Calculated properties

[DFT-r2SCAN] Cr2AlB2 (space group #65) (remark: doubtful: it includes the strain energy of another functional's geometry): formation energy = -0.4 eV/atom
[WC] PdCoOSe (space group #160), -1.5% uniaxial strain along [0001]: density of states within about 0.2 eV of the Fermi level = 0.587 states/eV per atom, mean Fermi velocity = 2.217 10⁵ m/s
[DFT-PBEsol] SiGe (space group #194) (remark: doubtful: it includes the strain energy of another functional's geometry): energy relative to the Imm2 structure = 268.0 meV/atom
[DFT-PBEsol] C3Si5 (space group #8): density = 2.736 g/cm³, mean distance to the nearest neighbour = 1.777 Å, lattice constant a = 10.52 Å, lattice constant b = 3.322 Å, lattice constant c = 7.462 Å, β of the conventional cell = 124.8 °
[PET-OMat-S (machine-learned potential)] SnGe (space group #194): shear modulus (Hill average) = 11.23 GPa, Young's modulus (Hill average) = 31.10 GPa, energy relative to the P3m1 structure = 118.4 meV/atom, Poisson's ratio (Hill average) = 0.385, longitudinal speed of sound in a polycrystal = 3.097 km/s, transverse speed of sound in a polycrystal = 1.339 km/s
[DFT-PBE] B1 CrN (remark: not the ground state; doubtful): bulk modulus = 219 GPa; vs lab value: bulk modulus 257 GPa (powder, 300 K, synchrotron X-ray diffraction in a large-volume press)
[PBEsol+U] Sr2LaFeO6 (space group R-3): largest spin moment on one atom = 2.863 μB
[DFT (LDA)] WRu3O8 (space group #65): computed band gap = 0.0 eV
[DFT-PBEsol] Ti2Nb3CN4 (space group #71): density of states within about 0.2 eV of the Fermi level = 0.422 states/eV per atom
[DFT-PBE] Pb3Hg3Zn2Se8 (space group #35): formation energy = -0.4 eV/atom
[DFT-PBE] MoSSe, sheet (remark: doubtful): ionization energy = 5.9 eV
[AM05] LaNaO2 (space group #166), at 10 GPa: computed smallest direct gap = 2.641 eV
[DFT-PBEsol] Y2NiMnO6 (space group P-6m2) (remark: doubtful): density of states within about 0.2 eV of the Fermi level = 0.232 states/eV per atom, spin polarisation near the Fermi level = 27.83 %
[MACE-MPA-0 (machine-learned potential)] Sr2NbRuO6 (space group #12) (remark: without LO-TO splitting): highest zone-center phonon frequency = 680 cm-1
[DFT-PBEsol] InAl6P5As2 (space group #44): volume = 22 Å³/atom
[PBE0] Mo2SeTe3 (space group #156), +1.6% uniaxial strain along [0001] (remark: doubtful: the pseudopotential, basis or grid may have caused an error): computed smallest direct gap = 1.990 eV